At the MACE-MPA-0 (machine-learned potential) level, hexagonal diamond elemental silicon (space group P6_3/mmc, #194) shows a volume of 20.6 Å³/atom. When Si (Fd-3m) is measured, the volume is 20.02 Å³/atom (diffraction). According to DFT (PBE), Al5NiTi2 (space group P2, #3) has a density of states within about 0.2 eV of the Fermi level of 0.610 states/eV per atom.